DFT results

- NiMn2O4 [Fdd2]: r²SCAN+U+rVV10 magnetic moment 0.0 μB per atom; vs measured: NiMn2O4 (phase not stated): saturation moment per atom 0.05 μB (4.2 K, cation distribution parameter y = 0.74)
- Li2ZrSe3 [P63/mcm]: DFT-PBE magnetic moment 0.0 μB per atom
- vacancy-ordered double perovskite Rb2SnBr6: r²SCAN+rVV10 magnetic moment 0.0 μB per atom
- tetragonal Fe3B [I-4]: DFT (r2SCAN) magnetic moment 1.8 μB per atom
- NaGdSiS4 [Pnma]: DFT (r2SCAN) (remark: the magnetic order is undecided) magnetic moment 1.0 μB per atom
- Ti3As2Te2 [R-3m]: rev-vdW-DF2 magnetic moment 0.0 μB per atom
- Cu5Ti2I13 [P1]: DFT (r2SCAN) magnetic moment 0.0 μB per atom
- B2 GdAu: DFT-PBE magnetic moment 0.0 μB per atom
- cubic SrMnO3: r²SCAN+U+rVV10 magnetic moment 0.0 μB per atom
- MgMnTc2O6 [R3]: r²SCAN+U magnetic moment 0.5 μB per atom
- cubic double perovskite La2CoMnO6: DFT-PBE magnetic moment 0.6 μB per atom; vs measured: La2CoMnO6 (P21/c): saturation moment per atom 0.568 μB (powder, 5 K, vibrating-sample magnetometry at 5 T)
- Li5GaO4 [Pbca]: hybrid DFT (HSE06) magnetic moment 0.0 μB per atom
- NaTiCl5 [P1]: DFT (r2SCAN) magnetic moment 0.0 μB per atom
- LaCuS2 [P21/c]: DFT (r2SCAN) magnetic moment 0.0 μB per atom
- ZnIn2Te4 [R3m]: r²SCAN+rVV10 magnetic moment 0.0 μB per atom
- BaCaP2S6 [Pc]: DFT-PBE magnetic moment 0.0 μB per atom
- KIr2B2 [I4/mmm]: DFT (r2SCAN) magnetic moment 0.0 μB per atom
- Ra2ScNbO6 [Pma2]: DFT (r2SCAN) magnetic moment 0.0 μB per atom
- Li2TaN2F [Pmmn]: DFT (r2SCAN) magnetic moment 0.0 μB per atom
- SrBr2 [Pnma]: DFT (r2SCAN) magnetic moment 0.0 μB per atom
- Ca2CdTeO6 [P21/c]: r²SCANh magnetic moment 0.0 μB per atom
- Ca3Tl [Fm-3m]: r²SCAN+rVV10 magnetic moment 0.0 μB per atom
- Hg2AuSe2F [C2]: r²SCAN+D4 magnetic moment 0.0 μB per atom
- Lu4BiO4Br [P-1]: DFT (r2SCAN) magnetic moment 0.0 μB per atom